With r2SCAN, we obtain for B2 HfRu in Pm-3m a density of states within about 0.2 eV of the Fermi level of 0.180 states/eV per atom and a mean Fermi velocity of 7.879 10⁵ m/s.
With PBE, we obtain for GaIn₂ in No. 225 (at the lattice parameters of PtIn₂) (remark: doubtful) a mean Fermi velocity of 12.40 10⁵ m/s.
Calculations on BaPbSe₂ in No. 123 with PBEsol (remark: doubtful: the cell and its end members may not have kept one structure) yield an energy of mixing from BaSe and PbSe in the Fm-3m structure of 33.67 meV/atom.
Calculations on LaRh₂Si₂ in No. 139 with r2SCAN yield a density of states within about 0.2 eV of the Fermi level of 0.479 states/eV per atom, a Drude plasma energy (mean over directions) of 4.087 eV, a Drude plasma energy (in the basal plane) of 3.451 eV, a Drude plasma energy (along c) of 5.128 eV, a resistivity times mean free path, ρλ (mean over directions) of 15.46 10⁻¹⁶ Ω m² and a resistivity times mean free path, ρλ (in the basal plane) of 19.24 10⁻¹⁶ Ω m².
Calculations on Heusler ZrCu₂Al in No. 225 with r2SCAN+rVV10 yield a computed band gap of 0.00 eV.
With GFN1-xTB (tight binding), we obtain for CSi₃ in No. 42 (remark: doubtful: it relaxed to a cell whose proportions differ from the given one's by over 8%) a volume of 16.7 Å³/atom.
Calculations on rock-salt CsCl in Fm-3m with PET-OMAD-S (machine-learned potential) yield a volume of 40.9 Å³/atom. Experiment gives it a volume of 43.24 Å³/atom (diffraction).
With CHGNet 0.3.0 (machine-learned potential), we obtain for B2 LaMg in Pm-3m a volume of 31.3 Å³/atom. When it is measured, the volume is 31.29 Å³/atom (diffraction).
Calculations on spinel ZnGa2O4 in Fd-3m with revPBE yield a computed smallest direct gap of 2.838 eV.
With PW91, we obtain for tetragonal YC2 in I4/mmm (-3% uniaxial strain along [001], other dimensions held) a density of states within about 0.2 eV of the Fermi level of 0.244 states/eV per atom, a mean Fermi velocity of 9.686 10⁵ m/s, an energy relative to the unstrained cell of 20.79 meV/atom and a uniaxial stress, positive in tension of -16.91 GPa.
With r2SCAN, we obtain for 2H-Ag a density of states within about 0.2 eV of the Fermi level of 0.265 states/eV per atom.
With B3PW91, we obtain for rhombohedral GeTe (pressurized to 1 GPa) a computed smallest direct gap of 1.389 eV.